First-principles data

Mo2N in I41/amd, -1.5% biaxial strain in the (001) plane / PET-OMat-S (machine-learned potential) / energy relative to the unstrained cell: 9.572 meV/atom / mean in-plane stress, positive in tension: -8.922 GPa
MgHfSi2O7 in C2 / DFT-PBE / theoretical band gap: 4.9 eV
AlN in F-43m / DFT-HSE06 / theoretical band gap: 4.6 eV; vs measured: band gap 5.34 eV (zinc blende, indirect)
ordered In0.5Al0.5Bi in R-3m, -3% [0001] uniaxial strain / DFT-PBE / volume: 29 Å³/atom
ZrTaTi2Si4 in Pmmm, -3.6% biaxial strain parallel to (100), zero out-of-plane strain / PET-OMAD-S (machine-learned potential) / energy relative to the unstrained cell: 40.46 meV/atom / mean in-plane stress, positive in tension: -12.69 GPa
BaPbZr2O6 in P4/mmm / DFT-PBEsol / volume: 14 Å³/atom
6H-GeC in P63mc, started as P63mc (form 1) / DFT-r2SCAN / bulk modulus: 190 GPa
MgZn2O3 in Cc, -4.5% uniaxial strain along [001] / DFT-PBEsol / lattice constant a: 9.719 Å / lattice constant b: 5.722 Å / lattice constant c: 5.865 Å / density: 4.813 g/cm³ / mean distance to the nearest neighbour: 1.962 Å / shortest distance from Zn to its first shell of neighbours: 1.963 Å
ZnPbO2, sheet / MACE-MPA-0 (machine-learned potential) (remark: without LO-TO splitting) / top optical phonon: 447 cm-1
Ge2N2O in Cmc21 / DFT-PBE / longest distance from Ge to its first shell of neighbours: 1.851 Å
CsCr2O6 in Fd-3m / PET-OMat-S (machine-learned potential) / lowest optical phonon at the zone centre (negative if imaginary): -415.4 cm⁻¹
layered LiCoO2 in R-3m / BLYP / hole mass (harmonic mean over directions): 4.000 m_e
TiTaC2 in R-3m, -1% [0001] uniaxial strain / DFT-PBEsol / volume: 10 Å³/atom
NaCl-type BaO / DFT-r2SCAN / theoretical smallest direct gap: 2.377 eV; vs measured: smallest direct gap 3.98 eV (NaCl type, single crystal, 2 K, direct gap at X point)
CaCdCl4, 2D form / DFT-PBEsol / mean distance to the nearest neighbour: 2.652 Å / height between the outermost atoms: 2.881 Å / lattice constant a: 3.937 Å / lattice constant b: 6.777 Å / mean distance from the Ca site to its 6 nearest neighbours: 2.719 Å
CuIn2 in Cmmm / DFT-PBEsol / lattice constant a: 4.282 Å / lattice constant b: 13.13 Å / lattice constant c: 4.198 Å / density: 8.249 g/cm³ / mean distance to the nearest neighbour: 2.789 Å
SnHfS4 in P-3m1 / DFT (LDA) / mean electron mass: 0.42 m_e
ordered Si0.5Ge0.5 in Imm2, biaxial ε_∥ = +2%, (001) plane / Tersoff (force field) / lowest optical phonon at the zone centre (negative if imaginary): 115.2 cm⁻¹
Nb3WPd4Si4 in Pm / vdW-DF / density of states within about 0.4 eV of the Fermi level: 0.527 states/eV per atom
BN in P-6m2, at 2 GPa / rVV10 / change in volume: -4.555 %
ordered Ga0.5Al0.5P in Cm / revPBE+D3 / hole mass (harmonic mean over directions): 0.346 m_e
ordered Ge0.2Si0.8 in R3m, biaxial ε_∥ = -0.75%, (0001) plane / DFT-PBEsol / strain normal to the (0001) plane: 0.338 %
In4NPSb2 in R3m / LAK / density of states within about 0.2 eV of the Fermi level: 0.151 states/eV per atom
HgZnSTe in R3m / HSE03 / theoretical band gap: 0.0 eV
CoPt2NiAl4 in Pm / r2SCAN+rVV10 / density of states within about 0.2 eV of the Fermi level: 0.286 states/eV per atom
Ru3NiGeSi3 in Pm / DFT-PBEsol / density of states within about 0.2 eV of the Fermi level: 0.383 states/eV per atom
WSiC2 in P63mc, +3% [11-20] uniaxial strain, lateral dimensions fixed / optB88-vdW / density of states within about 0.2 eV of the Fermi level: 0.339 states/eV per atom
α-CsCl, biaxial ε_∥ = +1.5%, (111) plane / DFT-r2SCAN / volume: 36 Å³/atom; vs measured: unstrained CsCl (Pm-3m): volume 34.84 Å³/atom (diffraction)
Au2SO4, 2D form / r2SCAN+SOC / ionization energy: 5.9 eV
ordered Si1.5Sn0.5C in P3m1 / rev-vdW-DF2 / density of states within about 0.2 eV of the Fermi level: 0.264 states/eV per atom
LaLuSc2O6 in P-3m1, +1% biaxial strain in the (0001) plane, other dimensions held / DFT-PBE / mean electron mass: 0.99 m_e
ordered Ge0.875Si0.125 in P3m1 / DFT (LDA) / lowest optical phonon at the zone centre (negative if imaginary): 49.86 cm⁻¹